DFT results

calcium metaniobate (C2/m, #12)
functional: r2SCAN+U
remark: without LO-TO splitting
ω<sub>max</sub>(Γ): 862 1/cm
observed: CaNb2O6 (Pbcn): highest zone-centre phonon = 904 cm⁻¹ (powder, FT-Raman at room temperature)

Zn<sub>3</sub>Te<sub>2</sub>S (Cc, #9)
functional: r2SCANh
remark: without LO-TO splitting
ω<sub>max</sub>(Γ): 293 1/cm

YAl3N4 (P63mc)
functional: DFT-r2SCAN
remark: without LO-TO splitting
ω<sub>max</sub>(Γ): 747 1/cm

GeSi<sub>2</sub>O<sub>6</sub> (P3<sub>2</sub>, #145)
functional: DFT-r2SCAN
remark: without LO-TO splitting
ω<sub>max</sub>(Γ): 1154 1/cm

rhombohedral perovskite AlBiO<sub>3</sub>
functional: DFT-r2SCAN
remark: without LO-TO splitting
ω<sub>max</sub>(Γ): 743 1/cm

B-type scandium(III) oxide (C2/m, #12)
functional: DFT-r2SCAN
remark: without LO-TO splitting
ω<sub>max</sub>(Γ): 686 1/cm
observed: Sc2O3 (Ia-3): highest zone-centre phonon = 669 cm⁻¹ (powder, Raman)

hafnium dioxide (I4/m, #87)
functional: PBE0
remark: without LO-TO splitting
ω<sub>max</sub>(Γ): 768 1/cm
observed: HfO2 (P21/c): highest zone-centre phonon = 773 cm⁻¹ (Raman scattering)

ZnLiBS<sub>3</sub> (Cc, #9)
functional: DFT-r2SCAN
remark: without LO-TO splitting
ω<sub>max</sub>(Γ): 863 1/cm

TaBeNF<sub>4</sub> (P4/nmm, #129)
functional: r2SCANh
remark: without LO-TO splitting
ω<sub>max</sub>(Γ): 868 1/cm

disodium ditungstate (Ima2, #46)
functional: DFT-r2SCAN
remark: without LO-TO splitting
ω<sub>max</sub>(Γ): 995 1/cm